Ce2S3 (Pnma): calculated and measured properties

### Density
| source | value | notes |
|---|---|---|
| GGA-PBEsol | 5.669 g/cm³ | calculated |
| lab | 5.18 g/cm³ | α |
| lab | 4.95 g/cm³ | α, pycnometry |
| lab | 4.99 g/cm³ | α, x-ray |

### Volume
| source | value | notes |
|---|---|---|
| MACE-MPA-0 (machine-learned potential) | 23.16 Å³/atom | calculated |
| GGA-PBEsol | 22.05 Å³/atom | calculated |
| lab | 24.27 Å³/atom | diffraction |